Pb<sub>5</sub>Bi<sub>4</sub> (space group C2/m) by r2SCAN+rVV10 -> crystallographic density D<sub>x</sub> 10.75 g/cc, formation energy with respect to competing phases 43 meV/atom, E<sub>coh</sub> per atom 2.81 eV per atom, DOS(E<sub>F</sub>) 0.46 per eV per atom
Ho2TaPt9 (space group P4/mmm), (113) surface by r²SCAN (remark: on (113)) -> H<sub>2</sub>S dissociation barrier starting from the gas-phase molecule at the r2SCAN level 0.00 eV
Bi<sub>3</sub>NbO<sub>7</sub> (space group C222<sub>1</sub>), Pb on the Bi site by the study of a defect (r2SCAN, against HSE06's band edges) -> defect formation energy at mid-gap under the most favorable growth conditions -0.08 eV
Zr<sub>3</sub>IrN(130) slab (space group Cmcm) by the study of adsorption in BEEF-vdW (on RPBE's structures) -> BEEF-vdW ensemble spread of the H* binding energy 0.08 eV
TaPt(100) slab (space group P4/mmm) by r²SCAN -> surface formation energy 2.85 J/m2
Y<sub>3</sub>Ni<sub>4</sub>Ge<sub>4</sub> (space group Immm) by r²SCAN -> average vacancy-set energy 1.74 eV
La<sub>2</sub>InO<sub>2</sub> (space group I4/mmm) by r²SCAN -> highest magnetic moment on any atom 0.65 Bohr magnetons, saturation magnetisation μ_0M_s 0.00 T, min(E<sub>non</sub>-FM) − E<sub>FM</sub> -34 meV per magnetic atom
Ba3InRu2O9 (space group P63/mmc) by r²SCAN -> ΔE<sub>f</sub> -2.16 eV per atom
Bi<sub>2</sub>Ge<sub>3</sub>O<sub>9</sub> (space group P6<sub>3</sub>/m), N on the O site by the study of a defect (r2SCAN, against HSE06's band edges) -> defect formation energy at mid-gap under the most favorable growth conditions 2.51 eV
La<sub>11</sub>LuY<sub>12</sub>O<sub>24</sub>(O<sub>2</sub>)<sub>12</sub> (space group Cm) by r²SCAN -> K<sub>0</sub> 142 GPa
TiSn<sub>2</sub>O<sub>6</sub> (space group P4<sub>2</sub>/mnm), gap: HSE06, wavelength: 589, thickness: 500 by r2SCAN with independent particles and HSE06's gap -> spread in the absorption edge across light polarizations 0.33 eV, absorption coefficient at 589 nm 0.00 per μm, maximum theoretical power conversion efficiency (PCE) of a solar absorber layer 500 nm thick 0.0 %, high-frequency dielectric constant ε<sub>∞</sub> in the independent-particle approximation 4.32, ν<sub>d</sub> 27.1
ErPSe<sub>4</sub> (space group P-1) by r2SCAN+D4 -> K<sub>0</sub> 20 GPa
Mg2PbN (space group P63/mmc) by r²SCAN -> ΔE<sub>f</sub> -0.56 eV per atom
CaCd<sub>4</sub>Te<sub>5</sub>(10-10) slab (space group P3m1) by PBEsol -> surface formation energy 0.25 J/m2
CaTi<sub>2</sub>O<sub>4</sub>(130) slab (space group Cmcm) by PBEsol -> WF 1.62 eV
Y16ZnRu15O48 (space group P-1) by r²SCAN (remark: the magnetic order is undecided) -> highest magnetic moment on any atom 0.78 Bohr magnetons, saturation magnetisation μ_0M_s 0.18 T, min(E<sub>non</sub>-FM) − E<sub>FM</sub> 0.0 meV per magnetic atom
Fe<sub>2</sub>P<sub>2</sub>O<sub>7</sub> (iron(II) diphosphate) (space group P-1) by HSE06 -> theoretical bandgap 4.20 eV
CoGa<sub>7</sub>Al<sub>24</sub>N<sub>32</sub> (space group Cm) by HSE06 -> theoretical bandgap 2.82 eV
Nb<sub>3</sub>Be<sub>3</sub>Ga<sub>2</sub>(010) slab (space group Cmcm) by r²SCAN -> WF 4.84 eV
In<sub>2</sub>GeSiSe<sub>6</sub> (space group P31m), neutral Se vacancy defect by r2SCAN+rVV10 -> net magnetic moment of the vacancy supercell relative to the pristine supercell 0.00 Bohr magnetons
ScIn<sub>2</sub>(110) slab (space group Cmmm) by r2SCAN+rVV10 -> surface formation energy 1.24 J/m2
OsAl6 (space group Cmcm) by r²SCAN -> ΔE<sub>f</sub> -0.30 eV per atom
skutterudite Sn<sub>3</sub>Ir<sub>2</sub>Te<sub>3</sub> by r2SCAN+rVV10 -> theoretical bandgap 0.79 eV
TbBiV<sub>2</sub>O<sub>8</sub> (space group I-4m2) by HSE06 (remark: 4f levels left out) -> theoretical bandgap 4.20 eV [measured: TbBiV2O8 (alloy, I41/amd): band gap = 2.62 eV (diffuse reflectance)]